Simulation summary

With MACE-MPA-0 (machine-learned potential), we obtain for ZnGeN<sub>2</sub> (zinc germanium nitride) (space group P2<sub>1</sub>/c) (-0.75% biaxial strain in the (001) plane) a volume of 12 Å³ per atom. Measurements on unstrained ZnGeN2 (Pna21) find a volume of 11.40 Å³/atom (diffraction).
With PBE+D3(BJ), we obtain for TiSnTaS<sub>6</sub> (space group P3m1) (+2% biaxial strain in the (0001) plane) a density of states within about 0.2 eV of the Fermi level of 0.315 states/eV per atom, an energy relative to the unstrained cell of 7.939 meV/atom and a mean in-plane stress, positive in tension of 3.341 GPa.
With r2SCAN meta-GGA, we obtain for ordered ZnS<sub>0.5</sub>Se<sub>0.5</sub> (space group P3m1) (+2% biaxial strain in the (0001) plane) a volume of 22 Å³ per atom.
With r2SCAN meta-GGA, we obtain for RuCoSi<sub>4</sub> (space group P4/mmm) a density of states within about 0.2 eV of the Fermi level of 0.388 states/eV per atom.
Calculations on LaMn<sub>4</sub>C (space group Amm2) with DFT (PBE) yield a magnetic moment of 0.0 μB per atom.
With DFT-LDA, we obtain for graphite (carbon) (space group P6<sub>3</sub>/mmc) (+2% biaxial strain in the (0001) plane, other dimensions held) an energy relative to the unstrained cell of 26.67 meV/atom and a mean in-plane stress, positive in tension of 23.57 GPa.
With DFT (PBEsol), we obtain for VPt<sub>2</sub>Si<sub>3</sub> (space group Pmc2<sub>1</sub>) (-2.4% biaxial strain in the (001) plane) a volume of 14 Å³ per atom.
With DFT (PBE), we obtain for Si (silicon) (at 3 GPa) a shear modulus (Hill average) of 63.78 GPa, a Young's modulus (Hill average) of 158.2 GPa, an elastic constant C11 of 165.9 GPa, an elastic constant C12 of 69.39 GPa and an elastic constant C44 of 76.84 GPa. When Si (Fd-3m) at ambient pressure is measured, the shear modulus is 65.97 GPa (298 K), the Young's modulus is 165 GPa (single crystal, whisker) and the C11 is 165.78 GPa (single crystal, 298 K). When Si (diamond cubic, Fd-3m) at ambient pressure is measured, the C12 is 63.9 GPa (single crystal, 300 K, picosecond acoustics phonon imaging) and the C44 is 79.5 GPa (single crystal, 300 K, picosecond acoustics phonon imaging).
Calculations on W<sub>2</sub>CoB<sub>2</sub> (space group Immm) (-0.5% uniaxial strain along [100]) with DFT (PBE) yield a density of states within about 0.2 eV of the Fermi level of 0.476 states/eV per atom.
With DFT (PBE), we obtain for CuAu-I-type GaSb<sub>0.5</sub>As<sub>0.5</sub> a volume of 27 Å³ per atom.
Calculations on GeC<sub>3</sub> (space group P-4m2) with rev-vdW-DF2 yield a bulk modulus of 248 GPa.
Calculations on rutile (titania) (+1.2% biaxial strain in the (100) plane) with DFT (PBEsol) (remark: without LO-TO splitting) yield a highest zone-center phonon of 785 cm⁻¹. In experiments on unstrained TiO2 (rutile, P42/mnm), the highest zone-centre phonon is 826 cm⁻¹ (B2g, highest Raman-active mode).
Calculations on Heusler Rh<sub>2</sub>CuSn (space group Fm-3m) (+1.2% biaxial strain in the (001) plane) with DFT (PBEsol) yield a lowest optical phonon at the zone centre (negative if imaginary) of 162.1 cm⁻¹.
Calculations on Zr<sub>2</sub>CN (space group P4/mmm) with SevenNet-0 (machine-learned potential) yield a bulk modulus of 240 GPa.
Calculations on In<sub>2</sub>ScGaO<sub>6</sub> (space group R3) (-2.4% uniaxial strain along [11-20], other dimensions held) with PET-OMat-S (machine-learned potential) yield an energy relative to the unstrained cell of 6.377 meV/atom and a uniaxial stress, positive in tension of -7.124 GPa.
With r2SCAN meta-GGA, we obtain for ordered Ta<sub>0.5</sub>Nb<sub>0.5</sub>Pt<sub>3</sub> (space group P4/mmm) a density of states within about 0.2 eV of the Fermi level of 1.248 states/eV per atom.
Calculations on Co<sub>2</sub>RuPd<sub>2</sub>Si<sub>5</sub> (space group P4mm) with WC yield a density of states within about 0.2 eV of the Fermi level of 0.524 states/eV per atom.
Calculations on Si<sub>7</sub>C (space group P-43m) with GFN1-xTB (tight binding) yield a density of states within about 0.2 eV of the Fermi level of 0.200 states/eV per atom, a shear modulus (Hill average) of 52.24 GPa, a Young's modulus (Hill average) of 134.6 GPa, an elastic constant C11 of 155.0 GPa, an elastic constant C12 of 81.31 GPa and an elastic constant C44 of 66.03 GPa.
Calculations on RbNiPO<sub>4</sub> (space group Pna2<sub>1</sub>) with r2SCAN meta-GGA yield a magnetic moment of 0.3 μB per atom.
Calculations on Zr<sub>2</sub>CuSe<sub>4</sub> (space group Fd-3m) (+0.5% biaxial strain in the (110) plane) with DFT (PBEsol) yield a density of states within about 0.4 eV of the Fermi level of 0.378 states/eV per atom, an energy relative to the unstrained cell of 0.335 meV/atom and a mean in-plane stress, positive in tension of 0.511 GPa.
Calculations on cotunnite-type strontium hydride (space group Pnma) with DFT (PBEsol) yield a formation energy of -0.6 eV per atom. As measured, it has a formation enthalpy of -0.622 eV/atom (298 K).
With DFT (PBE), we obtain for 3R-copper indium oxide (+1.5% biaxial strain in the (0001) plane) an energy relative to the unstrained cell of 3.370 meV/atom and a mean in-plane stress, positive in tension of 2.473 GPa.
Calculations on ordered Cd<sub>0.5</sub>Hg<sub>0.5</sub>Te (space group P3m1) (-2% biaxial strain in the (0001) plane) with HSE06 hybrid DFT yield a computed smallest direct gap of 0.421 eV.
With DFT-LDA, we obtain for Au (gold) (at 7.5 GPa) a volume of 16 Å³ per atom. When Au (Fm-3m) at ambient pressure is measured, the volume is 16.96 Å³/atom (diffraction).